First-principles data

| Compound | Symmetry | System | Theory | Remark | Result | experiment |
|---|---|---|---|---|---|---|
| barium titanium oxide | C222_1, #20 | Lu-for-Ba substitution (Lu_Ba) (site 1 of 2), 1 in 6 | r²SCAN+D3(BJ)-ATM | doubtful: the moment doesn't fit the electron count, so bands are partly filled on this k-mesh | calculated largest eigenvalue gap in the neighborhood of the Fermi level 2.478 eV; calculated HOMO-LUMO energy gap ΔEHL 0.000 eV | undoped BaTiO3 (P4mm): band gap 3.3 eV |
| GaAlBP3 | P3m1, #156 | neutral Al on the B site (Al_B), 54-atom cell | HSE06 | - | calculated largest eigenvalue gap in the neighborhood of the Fermi level 1.625 eV; calculated HOMO-LUMO energy gap ΔEHL 1.625 eV | - |
| In2Al3PAs4 | R3m, #160 | - | r²SCAN | - | calculated largest eigenvalue gap in the neighborhood of the Fermi level 1.111 eV; calculated HOMO-LUMO energy gap ΔEHL 1.111 eV | - |
| Ca3SiO | Imma, #74 | - | revPBE0 | - | calculated largest eigenvalue gap in the neighborhood of the Fermi level 1.256 eV; calculated HOMO-LUMO energy gap ΔEHL 1.256 eV | band gap 0.87 eV (powder, diffuse reflectance) |
| Mg3HgSe4 | P-43m | - | r²SCAN+D4 | - | calculated largest eigenvalue gap in the neighborhood of the Fermi level 1.866 eV; calculated HOMO-LUMO energy gap ΔEHL 1.866 eV | - |
| HgP2 | Pna2_1, #33 | Cd-for-Hg substitution (Cd_Hg), 25% Cd | HISS | - | calculated largest eigenvalue gap in the neighborhood of the Fermi level 2.264 eV; calculated HOMO-LUMO energy gap ΔEHL 2.264 eV | - |
| Ga2Al4AsSb5 | Pmm2, #25 | neutral Li at an interstitial site (Li_i), 24-atom cell | r²SCAN | - | calculated largest eigenvalue gap in the neighborhood of the Fermi level 0.859 eV; calculated HOMO-LUMO energy gap ΔEHL 0.000 eV | - |
| Ca2SnS4 | Pbam, #55 | neutral S on the Sn site (S_Sn), 28-atom cell | r²SCAN | - | calculated largest eigenvalue gap in the neighborhood of the Fermi level 1.315 eV; calculated HOMO-LUMO energy gap ΔEHL 1.315 eV | undoped Ca2SnS4 (orthorhombic): band gap 2.32 eV |
| Rb2NaIrCl6 | I4/m, #87 | neutral Cl vacancy (V_Cl) (6-fold site), 30-atom cell | HSE06 | - | calculated largest eigenvalue gap in the neighborhood of the Fermi level 2.194 eV; calculated HOMO-LUMO energy gap ΔEHL 2.194 eV; net spin magnetization integrated over the cell 1 Bohr magnetons; maximum spin magnetic moment on a single atom 0.682 Bohr magnetons | - |
| Sn3PtS4Se4 | P1, #1 | - | HSEsol | - | calculated largest eigenvalue gap in the neighborhood of the Fermi level 1.217 eV; calculated HOMO-LUMO energy gap ΔEHL 1.217 eV | - |
| Ga7Te10 | R32, #155 | Li-for-Ga substitution (Li_Ga) (site 2 of 3), 1 in 14 | LDA | - | calculated largest eigenvalue gap in the neighborhood of the Fermi level 0.854 eV; calculated HOMO-LUMO energy gap ΔEHL 0.854 eV | - |
| yttrium indium oxide | Pnma, #62 | - | AM05 | - | calculated largest eigenvalue gap in the neighborhood of the Fermi level 2.824 eV; calculated HOMO-LUMO energy gap ΔEHL 2.824 eV | YInO3 (P63cm): band gap 3.8 eV (powder, diffuse reflectance edge) |
| Mo2Se3Te | P3m1, #156 | Zr-for-Mo substitution (Zr_Mo) (next to 3 Se and 3 Te), 1 in 8 | r²SCAN+rVV10 | doubtful: the moment doesn't fit the electron count, so bands are partly filled on this k-mesh | calculated largest eigenvalue gap in the neighborhood of the Fermi level 0.292 eV; calculated HOMO-LUMO energy gap ΔEHL 0.000 eV | Mo2Se3Te (alloy, P63/mmc): optical gap 1.42 eV (1 layer, photoluminescence peak) |
| SeO2 | P212121 | - | HISS | - | calculated largest eigenvalue gap in the neighborhood of the Fermi level 5.450 eV; calculated HOMO-LUMO energy gap ΔEHL 5.450 eV | - |
| Ga5AlP4As2 | Pm, #6 | Pb-for-Ga substitution (Pb_Ga) (site 3 of 5), 10% Pb | r²SCAN | - | calculated largest eigenvalue gap in the neighborhood of the Fermi level 0.598 eV; calculated HOMO-LUMO energy gap ΔEHL 0.000 eV | - |
| LiLa2FeO6 | R-3, #148 | Bi-for-Li substitution (Bi_Li), 1 in 4 | HSE06 | not the ground state; doubtful | calculated largest eigenvalue gap in the neighborhood of the Fermi level 2.458 eV | - |
| CsRbMg2Sb2 | P4mm | neutral Mg vacancy, 24-atom cell | HSE06 | doubtful: the moment doesn't fit the electron count, so bands are partly filled on this k-mesh | calculated largest eigenvalue gap in the neighborhood of the Fermi level 0.874 eV; calculated HOMO-LUMO energy gap ΔEHL 0.000 eV; net spin magnetization integrated over the cell 1.5 Bohr magnetons; maximum spin magnetic moment on a single atom 0.248 Bohr magnetons | - |
| Sr2MnAsO6 | I4/m, #87 | - | HISS | - | calculated largest eigenvalue gap in the neighborhood of the Fermi level 1.181 eV; calculated HOMO-LUMO energy gap ΔEHL 1.181 eV; maximum spin magnetic moment on a single atom 3.503 Bohr magnetons | - |
| Pb4SSe2Te | P2/m | - | r²SCAN | - | calculated largest eigenvalue gap in the neighborhood of the Fermi level 0.484 eV; calculated HOMO-LUMO energy gap ΔEHL 0.484 eV | - |
| ilmenite-type magnesium metagermanate | - | - | HSE06 | - | calculated largest eigenvalue gap in the neighborhood of the Fermi level 5.921 eV; calculated HOMO-LUMO energy gap ΔEHL 5.921 eV | MgGeO3 (Pbca): optical gap 5.68 eV (polycrystal, 295 K, diffuse reflectance) |
| Sr5CaO6 | C2/m | - | HSE06 | - | calculated largest eigenvalue gap in the neighborhood of the Fermi level 4.845 eV; calculated HOMO-LUMO energy gap ΔEHL 4.845 eV | - |
| RbAg3Se2 | P-3m1, #164 | S-for-Se substitution (S_Se), 1 in 12 | HSE06 | - | calculated largest eigenvalue gap in the neighborhood of the Fermi level 2.582 eV; calculated HOMO-LUMO energy gap ΔEHL 2.582 eV | - |
| BeCdO2 | I-42d, #122 | - | r²SCAN+D3(BJ) | - | calculated largest eigenvalue gap in the neighborhood of the Fermi level 1.974 eV; calculated HOMO-LUMO energy gap ΔEHL 1.974 eV | - |
| beta-MgMoO4 | C2/m | Bi substituting for Mo (site 1 of 2), 1 in 4 | HSE06 | - | calculated largest eigenvalue gap in the neighborhood of the Fermi level 2.139 eV; calculated HOMO-LUMO energy gap ΔEHL 1.099 eV; net spin magnetization integrated over the cell 1 Bohr magnetons; maximum spin magnetic moment on a single atom 0.465 Bohr magnetons | MgMoO4 (C2/m): optical gap 4.97 eV (the energy at which the edge's Urbach tails converge, from 100 to 500 K, by optical absorption, on a single crystal) |